Calculated properties

| Formula | Symmetry | Case | observed | Method | Remark | Result |
|---|---|---|---|---|---|---|
| rock-salt TiN | - | - | bulk modulus 292 GPa | PET-OMat, Reuss's bound at 300 K, on a structure that the potential relaxed and DFT didn't | - | incompressibility 263 GPa |
| Nb₄AlC₃ MAX phase | - | - | - | r2SCAN | - | volume 13.0 Å3/atom |
| cubic Laves phase HfZn₂ | - | - | - | r2SCANh | - | formation enthalpy -0.29 eV/atom |
| spinel CdSc₂S₄ | - | - | - | PBE+D3 | - | formation enthalpy -1.63 eV/atom |
| rock-salt LaS | Fm3̄m | - | a = 5.84 Å (rock-salt) | AM05 | - | lattice parameter along the a axis 5.809 Å |
| half-Heusler DyNiSb | - | - | band gap 0.13 eV (quoted experiment) | RPBE | 4f levels left out | computed Eg 0.31 eV |
| rock-salt MgS | - | - | bulk modulus 78.9 GPa | r2SCAN, Reuss's bound at 300 K | - | incompressibility 75 GPa |
| Heusler Mn₂VGa | Fm3̄m | - | ordered moment 1.28 μB (for Mn, with roughly 8% anti-site disorder, at 6 K, by neutron diffraction), ordered moment 0.71 μB (for V, 295 K, neutron diffraction at room temperature) | r2SCANh | - | μ_spin(Mn) 3.83 Bohr magnetons; μ_spin(V) 2.34 Bohr magnetons |
| Heusler Ru₂HfSn | - | - | - | revPBE | - | formation enthalpy -0.57 eV/atom |
| sulvanite-type Cu₃NbS₄ | - | - | - | vdW-DF-cx | - | formation enthalpy -0.60 eV/atom |
| CsCl-type CsI | Pm3̄m | - | C44 6.2 GPa (single crystal, 298 K, adiabatic) | PBEsol | - | stiffness matrix element C33 24.9 GPa; stiffness matrix element C44 7.2 GPa; stiffness matrix element C66 7.2 GPa |
| cubic Bi₁₂GeO₂₀ | I23 | - | - | r2SCAN0 | - | ε_inf 5.04 |
| hexagonal LaBr₃ | - | - | formation enthalpy -2.351 eV/atom | r2SCAN0 | - | formation enthalpy -2.45 eV/atom |
| tetragonal BiCuOSe | P4/nmm | - | bulk modulus 83 GPa (powder, synchrotron XRD in diamond anvil cell) | vdW-DF-cx | - | incompressibility 87 GPa |
| monoclinic BaSnS₂ | P2₁/c | - | a = 6.092, b = 12.162, c = 6.246 Å (monoclinic, P21/c setting, powder XRD, on the paper's own axes) | LAK | - | lattice parameter along the a axis 6.222 Å; unit-cell edge length b 12.563 Å; c 6.388 Å; unit-cell angle β 94.48 degrees |
| tetragonal Li₂TiGeO₅ | P4/nmm | - | - | r2SCAN+D3 | of the electrons alone, at long wavelengths | optical index n 1.88; birefringence 0.0758 |
| orthorhombic YFeO₃ | - | at the r2SCAN+rVV10 geometry | size of the birefringence 0.034 (single crystal, n_a - n_b, light along c, wavelengths 1100-1800 nm; later compensator data somewhat smaller, polarization rotation spectrum) | HSE06 | on the structure from r²SCAN+rVV10, of the electrons alone, at long wavelengths | optical index n 2.23; birefringence 0.0497 |
| malayaite (CaSnSiO₅) | - | - | - | r2SCAN | - | computed minimum direct energy gap 4.31 eV |
| chalcopyrite AgFeSe₂ | I4̄2d | - | - | r2SCAN+D4 | - | formation enthalpy -0.31 eV/atom |
| monoclinic NiP₂ | - | - | volume 14.59 Å³/atom (diffraction) | HSEsol | - | volume 14.2 Å3/atom |
| rock-salt NaBr | Fm3̄m | at the r2SCAN+rVV10 geometry | refractive index 1.641 (at 589 nm, 298 K) | r2SCAN+rVV10 with independent particles and HSE06's gap, at long wavelengths | - | optical index n 1.69; birefringence 0.000 |
| PbBi2S4 | Pnma | - | bulk modulus 43.9 GPa (galenobismutite, single crystal, single-crystal X-ray diffraction) | LDA | - | incompressibility 61 GPa |
| L12 ZrRh₃ | Pm3̄m | - | Debye temperature 436 K (calorimetric) | rev-vdW-DF2 | - | vL 5.92 km s⁻¹; transverse sound velocity 3.29 km s⁻¹; Debye temperature (ΘD) 438 K |
| TiRh3 | Pm-3m | - | - | revPBE | - | formation enthalpy -0.62 eV/atom |